We ran DFT-LDA on RuNiGe$_2$ [P2$_1$/m, No. 11] and found that its calculated band gap is 0.00 eV.

When Fe$_2$Co$_4$InAl [R$\bar{3}$m, No. 166] (+1.2% biaxial strain parallel to (0001)) is calculated with DFT (PBE) (remark: doubtful), the electronic density of states near the Fermi level (within about 0.2 eV) is 0.309 states/eV per atom and the DOS spin polarization near E$_F$ is 40.55 %.

We ran DFT (PBEsol) on YSc$_2$InN$_4$ [Cmme, No. 67] and found that its theoretical density is 5.905 g/cm^3, its ⟨d$_{NN}$⟩ is 2.255 Å, its cell parameter a is 6.498 Å, its unit-cell edge length b is 9.287 Å and its lattice constant c is 6.517 Å.

We ran r2SCAN meta-GGA on Ga$_2$Al$_3$BAs$_6$ [P3m1, No. 156] and found that its cell volume per atom is 21.5 A^3/atom.

When ZrTiIr$_4$ [F$\bar{4}$3m, No. 216] (P = 20 GPa) is calculated with BLYP, the electronic density of states near the Fermi level (within about 0.2 eV) is 1.028 states/eV per atom.

When BiTaTe4 [P-6m2] is calculated with PBE+D3(BJ), the electronic density of states near the Fermi level (within about 0.2 eV) is 0.854 states/eV per atom.

We ran MACE-MPA-0 (machine-learned potential) on full-Heusler Ru$_2$MnSn (remark: not the ground state) and found that its v$_L$ (polycrystal) is 5.709 km s⁻¹, its shear sound speed (polycrystalline) is 3.059 km s⁻¹ and its elastic-constant Debye temperature T$_D$ is 410.1 K.

When a free-standing 2D crystal of GeSnCl$_4$ (cell parameters taken from CdSnCl$_4$) is calculated with WC, the calculated E$_g$^dir is 2.747 eV.

When WCu [Pm$\bar{3}$m, No. 221] is calculated with WC, the electronic density of states near the Fermi level (within about 0.2 eV) is 1.077 states/eV per atom and the average v$_F$ is 4.010 10⁵ m/s.

We ran r2SCAN meta-GGA on HgIn [P$\bar{6}$m2, No. 187] and found that its frequency of the lowest Γ-point optical mode (negative values denote imaginary frequencies) is 31.15 cm⁻¹.

We ran r2SCAN meta-GGA on 2H-SiC [P63mc] (started as wurtzite) (remark: doubtful: it includes the strain energy of another functional's geometry) and found that its relative energy vs. the R3m polymorph is 4.14 meV/atom.

In the lab, HfTiO4 (orthorhombic alpha-PbO2 type, disordered, Pbcn) shows a formation enthalpy of -2034 kJ/mol (powder, 298 K, oxide-melt solution calorimetry with tabulated oxide enthalpies). When HfTiO4 [Pc] is calculated with MACE-MPA-0 (machine-learned potential), the enthalpy of formation is -3.45 eV atom⁻¹.

When LiTl2Bi3Se6 [C2/m] (+1.5% biaxial strain in the (010) plane) is calculated with DFT (PBE), the calculated E$_g$^dir is 0.743 eV.

We ran GLLB-SC on ZrPtS$_4$ [P3m1, No. 156] and found that its reciprocal of the direction-averaged inverse hole effective mass is 0.976 m_0.

We ran PET-OMAD-S (machine-learned potential) on InGaAlN$_3$ [Cm, No. 8] (+1.12% shear, axes [001] and [010]) and found that its ΔE vs. the undeformed cell is 0.423 meV/atom and its τ is 0.982 GPa.

We ran MACE-MPA-0 (machine-learned potential) on Ca$_2$SbPO$_6$ [Fm$\bar{3}$m, No. 225] (P = 8 GPa) and found that its cell volume per atom is 11.8 A^3/atom.

Experiment gives unstrained KSbS2 (C2/c) a band gap of 1.67 eV (polycrystal, 300 K, database entry flagged as not calculated). When KSbS$_2$ [C2/c, No. 15] (+1.12% shear, axes [001] and [010]) is calculated with BLYP, the calculated band gap is 1.61 eV.

We ran DFT (PBE) on Hf$_3$TiW$_8$ [R3m, No. 160] and found that its electronic density of states near the Fermi level (within about 0.4 eV) is 0.475 states/eV per atom.

When Bi$_3$SbSeTe$_5$ [Cm, No. 8] (-1% biaxial strain parallel to (100)) is calculated with HSE06@PBE, the calculated E$_g$^dir is 0.452 eV.

When Li$_2$Ca$_2$AsSb [P4mm, No. 99] is calculated with DFT (PBEsol) (remark: doubtful), the reciprocal of the direction-averaged inverse hole effective mass is 1.885 m_0.

Measurements on PbTiO3 (P4mm) find a volume of 12.66 Å³/atom (90 K, diffraction). We ran PET-OMAD-S (machine-learned potential) on tetragonal PbTiO$_3$ and found that its cell volume per atom is 12.6 A^3/atom.

We ran PBE+D3(BJ) on TiPt3S6Se2 [P3m1] (-1.2% biaxial strain in the (0001) plane) and found that its calculated band gap is 0.00 eV.

When Hf$_5$Co$_4$Ni [P4/mmm, No. 123] (+3% biaxial strain parallel to (001)) is calculated with DFT (PBE), the net spin moment is 0.26 μB/atom.

In the lab, unstrained Li2ZrF6 (P-31m) shows a volume of 11.12 Å³/atom (diffraction). We ran DFT (PBEsol) on trigonal Li$_2$ZrF$_6$ (-1% biaxial strain parallel to (0001)) and found that its cell volume per atom is 10.9 A^3/atom.

We ran DFT (PBE) on ZrTiSi$_2$ [Pmm2, No. 25] (P = 15 GPa) and found that its electronic density of states near the Fermi level (within about 0.2 eV) is 0.494 states/eV per atom and its average v$_F$ is 5.078 10⁵ m/s.

We ran DFT (PBEsol) on Ba$_2$MnVO$_6$ [Pmm2, No. 25] and found that its enthalpy of formation is -2.56 eV atom⁻¹.

When CsCdIBr$_2$ [P4/mmm, No. 123] (cell parameters taken from CsPbIBr$_2$) is calculated with r2SCAN meta-GGA, the conduction-band effective mass is 0.14 m_0.

We ran DFT (PBEsol) on PbLaScO4 [I4mm] and found that its calculated E$_g$^dir is 2.080 eV.

When a free-standing 2D crystal of AlTaS$_2$Se$_2$ is calculated with DFT (PBE), the E$_{vac}$ − E$_F$ is 5.57 eV.

Experiment gives Co0.5Pd0.5 (alloy, Fm-3m) an ordered moment of 1.97 μB (for Co, magnetic diffuse neutron scattering). We ran DFT (PBEsol) on CoPd [P3m1, No. 156] and found that its electronic density of states near the Fermi level (within about 0.2 eV) is 1.045 states/eV per atom, its DOS spin polarization near E$_F$ is -69.27 % and its maximum site-projected spin moment is 2.039 μ_B.

We ran DFT (PBEsol) on Li$_2$SbBiO$_6$ [R3, No. 146] and found that its enthalpy of formation is -1.48 eV atom⁻¹.

We ran DFT (PBE) on Ba2Ag2CSe [P-6m2] (at 0.5 GPa) and found that its cell volume per atom is 25.3 A^3/atom.